We ran DFT (PBEsol) on a 2D sheet of hafnium tin sulfide (HfSnS₄) and found that its ionisation energy is 6.52 eV.

We ran DFT (PBEsol) on orthorhombic Fe-Co-Ni compound Fe₄Co₃Ni in Cmmm ((001) in-plane biaxial strain of -1%) and found that its V/N is 10.9 Å³/atom.

We ran SevenNet-l3i5 (machine-learned potential) on Ti3VO8 in C2/m (remark: without LO-TO splitting) and found that its maximum zone-center phonon frequency (no LO-TO splitting) is 753 cm⁻¹.

When monoclinic In₃AlPAs₃ in Pm (at a pressure of 3 GPa) is calculated with LAK, the directional harmonic mean hole mass ⟨1/mh*⟩⁻¹ is 0.205 m0.

When 4H-GeC in P63mc (+2% biaxial strain in the (0001) plane) is calculated with SCAN, the directional harmonic mean hole mass ⟨1/mh*⟩⁻¹ is 0.365 m0, the ΔE vs. the undeformed cell is 13.71 meV atom⁻¹ and the average in-plane stress (σxx + σyy)/2 (tensile > 0) is 9.426 GPa.

When BeBr2 in P3121 is calculated with DFT (PBE), the ΔEf is -1.05 eV per atom. In the lab, BeBr2 (Ibam) shows a formation enthalpy of -355.7 kJ/mol (powder, 298.15 K, evaluated thermochemical table).

When tetragonal barium calcium titanium oxide (BaCaTi₂O₆) in P4/mmm ((001) in-plane biaxial strain of -1.5%) is calculated with rigid-ion Morse (force field), the V/N is 11.9 Å³/atom.

When Sn4C9Si3 in P3m1 is calculated with rVV10, the electronic density of states near the Fermi level (within about 0.4 eV) is 0.161 states/eV per atom.

When hexagonal copper nickel selenide (Cu₂NiSe₃) in P6̄m2 (at a pressure of 1.5 GPa) is calculated with DFT (r2SCAN), the electronic density of states near the Fermi level (within about 0.4 eV) is 0.571 states/eV per atom, the spin polarization around the Fermi energy is -38.06 % and the maximum local spin moment is 0.790 μB.

We ran DFT (PBEsol) on Nb2C in Pnma (+1.5% biaxial strain in the (001) plane) and found that its V/N is 14.0 Å³/atom.

We ran DFT (LDA) on Au2GeS3 in Imm2 and found that its electronic density of states near the Fermi level (within about 0.2 eV) is 0.257 states/eV per atom.

When rhombohedral TaLi₂SbO₆ in R3 (shear strain of +4.5% between the [0001] and [112̄0] directions) is calculated with DFT (PBEsol), the mean distance to the closest neighbouring atom is 1.961 Å, the shortest Li–neighbor distance in the first coordination shell is 1.963 Å and the longest Li bond length in the first coordination shell is 2.029 Å.

We ran GFN1-xTB (tight binding) on trigonal Ga₆PAs₅ in P3m1 and found that its frequency of the lowest Γ-point optical mode (negative values denote imaginary frequencies) is 33.26 cm⁻¹.

We ran HSE06@PBE on CaAl2HfO6 in R32 (at 7.5 GPa) and found that its theoretical bandgap is 5.96 eV.

We ran DFT (PBE) on orthorhombic barium tin zirconium oxide (BaSnZr₂O₆) in Pmm2 ((010) in-plane biaxial strain of -2.4%) and found that its longest Sn bond length in the first coordination shell is 2.383 Å and its lattice strain perpendicular to the (010) planes is 1.810 %.

When tetragonal lead bismuth tantalum oxide (Pb₂BiTaO₆) in P4/mmm is calculated with DFT (r2SCAN), the theoretical density is 9.832 g/cm3, the mean distance to the closest neighbouring atom is 2.226 Å, the a-axis lattice constant is 4.230 Å, the lattice parameter c is 8.496 Å and the Pb-site bond length averaged over the 12 nearest neighbours is 2.999 Å.

When monoclinic platinum nickel silicide (PtNi₃Si₄) in Pm is calculated with DFT (PBE), the electronic density of states near the Fermi level (within about 0.2 eV) is 0.310 states/eV per atom.

We ran DFT (PBEsol) on tetragonal HgGe₄S₅ in I4/mmm and found that its electronic density of states near the Fermi level (within about 0.2 eV) is 0.160 states/eV per atom.

When bct Sn in I4/mmm is calculated with DFT (PBEsol), the elastic modulus C13 is 51.09 GPa, the elastic modulus C33 is 82.72 GPa, the elastic modulus C44 is 14.43 GPa, the Poisson's ratio (Hill) is 0.379, the polycrystalline P-wave velocity is 3.154 km s⁻¹ and the aggregate shear-wave velocity VS is 1.390 km s⁻¹. Measurements on Sn (I41/amd) find a Poisson's ratio of 0.36, a longitudinal speed of sound of 3320 m/s, or 3.32 km/s (298 K, rolled) and a transverse speed of sound of 1.67 km/s (298 K).

When zinc-blende GaAs ((001) in-plane biaxial strain of -1%) is calculated with SevenNet-0 (machine-learned potential), the V/N is 23.6 Å³/atom. In experiments on unstrained GaAs (F-43m), the volume is 22.59 Å³/atom (diffraction).

We ran DFT (PBEsol) on low quartz (SiO₂) (+2.4% strain along [0001], no Poisson relaxation) and found that its static εr is 4.6. In experiments on unstrained SiO2 (hexagonal, P3121), the static permittivity is 4.5 (at 1 MHz).

We ran SevenNet-0 (machine-learned potential) on rhombohedral tantalum niobium molybdenum phosphide (TaNbMoP₃) in R3 ((101̄0) in-plane biaxial strain of +1.6%) and found that its ΔE vs. the undeformed cell is 7.114 meV atom⁻¹ and its average in-plane stress (σxx + σyy)/2 (tensile > 0) is 4.545 GPa.

When a 2D sheet of HfSSe (uniaxial strain of +0.8% parallel to the shortest primitive vector) is calculated with DFT (r2SCAN), the directional harmonic mean hole mass ⟨1/mh*⟩⁻¹ is 0.217 m0.

When hexagonal NbYSe₂Te₂ in P6̄m2 is calculated with r²SCAN+D3(BJ), the theoretical density is 6.017 g/cm3, the mean distance to the closest neighbouring atom is 2.818 Å, the a-axis lattice constant is 3.909 Å, the lattice parameter c is 12.41 Å and the Y-site bond length averaged over the 6 nearest neighbours is 2.797 Å.

When In3Sb2As in P3m1 (+1.5% shear strain between [0001] and [11-20]) is calculated with DFT (PBE), the ΔE vs. the undeformed cell is 0.434 meV atom⁻¹ and the shearing stress is 0.269 GPa.

When tetragonal V₂Zr₂GeSi in P4mm is calculated with PET-OMat-S (machine-learned potential), the frequency of the lowest Γ-point optical mode (negative values denote imaginary frequencies) is 129.1 cm⁻¹.

We ran DFT (LDA) on θ-Al2O3 in C2/m (+4.5% shear strain between [010] and [100]) and found that its theoretical bandgap is 4.72 eV. Experiment gives unstrained Al2O3 (θ, C2/m) a band gap of 7.4 eV.

When 4H diamond (C) is calculated with DFT (PBEsol), the frequency of the lowest Γ-point optical mode (negative values denote imaginary frequencies) is 388.2 cm⁻¹.

We ran DFT (r2SCAN) on BaYO3 in Imma and found that its electronic density of states near the Fermi level (within about 0.2 eV) is 1.360 states/eV per atom.

When Ge6SeTe5 in Cm (+1% biaxial strain in the (001) plane) is calculated with DFT (PBEsol), the V/N is 25.7 Å³/atom.

We ran hybrid DFT (HSE06) on monoclinic HfZr₂GeO₈ in Cm and found that its theoretical bandgap is 5.26 eV.

We ran DFT (PBEsol) on orthorhombic ZnHgPI in Pmm2 ((001) in-plane biaxial strain of +1%) and found that its electron effective mass m* is 0.15 m0.